Calculated properties

r²SCAN run on aluminium tantalate (AlTaO4) (#13) finished: volume per atom = 10.0 Å³/atom [lab value: AlTaO4 (C2/m): volume 11.73 Å³/atom (diffraction)]
GGA-PBEsol run on C14 W2Co3Si(11-22), no spin finished: surface energy γ = 3.22 J/m²
r²SCAN run on Pt3Ga2Si4 (#44) finished: volume per atom = 16.3 Å³/atom
r2SCAN+rVV10 run on Sm3YPt4O14 (#166) (remark: 4f levels left out) finished: computed Eg = 1.58 eV
r²SCAN run on VO(PO4) (P42/mbc) finished: formation enthalpy = -2.42 eV atom⁻¹ [lab value: VO(PO4) (phase not stated): formation enthalpy -1658.5 kJ/mol (298 K)]
r2SCAN+rVV10 run on D024 TiNi3 finished: volume per atom = 11.3 Å³/atom [lab value: volume 11.67 Å³/atom (diffraction)]
r²SCAN run on Cd5Ga6O14 (Cmc21) finished: formation enthalpy = -1.73 eV atom⁻¹
r²SCAN run on K8Ba7Nb8PoS32 (#1) finished: compression modulus = 24 GPa